Computed values

* Zn<sub>7</sub>BeSe<sub>7</sub>Te in P3m1: PET-OMAD-S (machine-learned potential) modulus of rigidity (Hill average) 28.50 GPa, modulus of elasticity (Hill average) 74.19 GPa, c<sub>11</sub> 100.2 GPa, c<sub>12</sub> 46.61 GPa, c<sub>13</sub> 35.69 GPa, c<sub>33</sub> 125.0 GPa
* pyrite-type GeN2 in Pa-3: PBEsol (remark: doubtful) hole effective mass m<sub>h</sub>* harmonically averaged over directions 0.486 mₑ
* In4Al2Sb3As3 in P-4m2: GAM modulus of rigidity (Hill average) 24.85 GPa, modulus of elasticity (Hill average) 61.56 GPa, c<sub>11</sub> 76.13 GPa, c<sub>12</sub> 14.40 GPa, c<sub>13</sub> 27.28 GPa, c<sub>33</sub> 62.97 GPa
* TiCrP in P-62m, +2.4% equibiaxial strain in (0001): PBEsol mean atomic volume 12.8 Å³ per atom [lab value: unstrained TiCrP (P-62m): volume = 12.96 Å³/atom (diffraction)]
* BiTlSeTe in P-6m2: HSE06 theoretical density 7.883 g/cm^3, average nearest-neighbor distance ⟨d<sub>NN</sub>⟩ 3.111 Å, lattice parameter along the a axis 4.373 Å, lattice parameter c 15.77 Å, avg. NN distance at the Bi site (6 neighbors) 3.047 Å
* Pb<sub>5</sub>S<sub>3</sub>Se<sub>2</sub> in Immm: PBEsol K<sub>0</sub> 57 GPa
* MgCd<sub>2</sub>HgTe<sub>4</sub> in P3m1, ordered, space group P3m1, 30% unlike pairs: r2SCAN mean atomic volume 35.0 Å³ per atom
* CdZrO<sub>3</sub> (cadmium zirconate) in R-3: HSE06 formation energy per atom -2.56 eV atom⁻¹
* PbCdTe<sub>2</sub> in C2/m: r2SCAN theoretical density 7.597 g/cm^3, average nearest-neighbor distance ⟨d<sub>NN</sub>⟩ 3.053 Å, lattice parameter along the a axis 7.704 Å, unit-cell parameter b 13.43 Å, lattice parameter c 7.686 Å, lattice parameter β (conventional cell) 108.5 degrees
* CsNaCd2P2 in P4mm, on the lattice of CsNaMg2P2: B3PW91 calculated bandgap 1.34 eV
* TaWCo3Al3 in Pmm2: r2SCAN (remark: doubtful) formation energy per atom -0.14 eV atom⁻¹
* Pb<sub>6</sub>Se<sub>5</sub>Te in P-3m1: r2SCAN (remark: doubtful) CBM effective mass 0.16 mₑ
* C15H15N3O2 in P-1, at 2 GPa: rVV10 CBM effective mass 2.51 mₑ
* CsKNH<sub>5</sub> in Cm: HSE06 lattice parameter along the a axis 9.704 Å, unit-cell parameter b 4.202 Å, lattice parameter c 7.601 Å, theoretical density 2.126 g/cm^3, average nearest-neighbor distance ⟨d<sub>NN</sub>⟩ 1.729 Å, lattice parameter β (conventional cell) 105.6 degrees
* CsHgAs<sub>3</sub>O<sub>6</sub> in R3: PBEsol hole effective mass m<sub>h</sub>* harmonically averaged over directions 0.926 mₑ
* Au<sub>9</sub>Zn<sub>2</sub> in C2/m: vdW-DF-cx calculated bandgap 0.00 eV
* Mg7Li in P-6m2: vdW-DF2 mean atomic volume 22.3 Å³ per atom
* La5TiSe4 in I4/m: r2SCAN mean atomic volume 29.7 Å³ per atom
* BaLa5S8 in I-4: r2SCAN density of states within about 0.4 eV of the Fermi energy 0.619 states/eV per atom, modulus of rigidity (Hill average) 32.77 GPa, modulus of elasticity (Hill average) 85.12 GPa, c<sub>11</sub> 120.8 GPa, c<sub>12</sub> 45.36 GPa, c<sub>13</sub> 44.00 GPa
* CaIrO3 in P6322, +1.5% biaxial strain in the (0001) plane: OFR2 (remark: doubtful) strain energy E<sub>s</sub> 3.541 meV per atom
* Mo<sub>3</sub>VS<sub>8</sub> in Pmm2: HSE06 calculated bandgap 0.00 eV
* BeSn<sub>2</sub>ZnTe<sub>4</sub> in C2/m: MACE-MPA-0 (machine-learned potential) lowest ω<sub>opt</sub>(Γ) (< 0 if imaginary) -183.7 cm-1
* OsO<sub>4</sub> (osmium tetraoxide) in I-42m: PET-OMat-S+D3(BJ) (machine-learned potential) mean atomic volume 16.5 Å³ per atom [lab value: OsO4 (C2): volume = 16.43 Å³/atom (diffraction)]
* C10H15N3O8 in P1: LDA (remark: doubtful) CBM effective mass 4.34 mₑ
* Ta<sub>2</sub>MoS<sub>4</sub>Se<sub>2</sub> in P3m1: rev-vdW-DF2 formation energy per atom -1.02 eV atom⁻¹
* LiH<sub>3</sub>NBr in P2<sub>1</sub>, cell parameters taken from LiH<sub>3</sub>NI: HSE06+D3 calculated bandgap 5.36 eV
* TiCrF5 in Immm: PBEsol mean atomic volume 13.7 Å³ per atom
* MoC in F-43m: HSE06 calculated bandgap 0.00 eV [lab value: MoC (NaCl type, Fm-3m): band gap = 0 eV (a metal, no gap)]
* Hf<sub>2</sub>TaFe<sub>4</sub>Ge<sub>4</sub> in Immm: PBEsol mean atomic volume 14.2 Å³ per atom
* Sn4Si3Ge in P3m1, +0.75% biaxial strain in the (0001) plane: GFN1-xTB (tight binding) mean atomic volume 27.8 Å³ per atom
* Na<sub>4</sub>IrS<sub>4</sub> in C2/m: r2SCAN (remark: not the ground state) density of states within about 0.2 eV of the Fermi energy 0.247 states/eV per atom, near-E<sub>F</sub> spin polarization -94.94 %, modulus of rigidity (Hill average) 8.39 GPa, modulus of elasticity (Hill average) 22.99 GPa, highest spin moment of any atom 1.273 Bohr magnetons, ν (Hill average) 0.370
* Sb<sub>5</sub>Se<sub>4</sub> in I4/m: LDA (remark: doubtful: it includes the strain energy of another functional's geometry) formation energy per atom 0.10 eV atom⁻¹